First-principles data

LaPtSb (space group P63mc), neutral La interstitial, 24-atom cell, from the pure elements by OFR2 => formation energy E_f 2.15 eV
monoclinic Lu2O3 (space group C2/m), neutral Li interstitial, 30-atom cell by r²SCAN => calculated widest DOS gap near the Fermi level E_F 4.256 eV, calculated energy gap between occupied and unoccupied states 0.000 eV [observed: undoped Lu2O3 (Ia-3): band gap = 5.5 eV (optical edge)]
GaHf5Sb3 (space group P6_3/mcm), substitutional Sn impurity at the Sb site (Sn_Sb), substituted fraction x = 1/12 by SCAN => average DOS within approximately ±0.4 eV of the Fermi level 0.385 states/eV per atom
SiSbSe3, sheet by PBEsol => EA 4.27 eV
Zr2CN (space group P3m1), neutral C vacancy defect (v_C) (site 3 of 3), 36-atom simulation cell by MS-B86bl => average DOS within approximately ±0.4 eV of the Fermi level 0.266 states/eV per atom
HgK2Cs2Sb2 (space group R-3m) by HSE06 => calculated smallest valence-to-conduction band gap at the same k-point 1.434 eV, directional harmonic mean hole mass ⟨1/m_h*⟩⁻¹ 1.184 m_e
W2TaN3 (space group P3m1) by HSE06 => average DOS within approximately ±0.4 eV of the Fermi level 0.481 states/eV per atom
YGeS (space group P4/nmm), (101) surface, 10.3 Å film by HSE06 (remark: doubtful) => vacuum work function 4.27 eV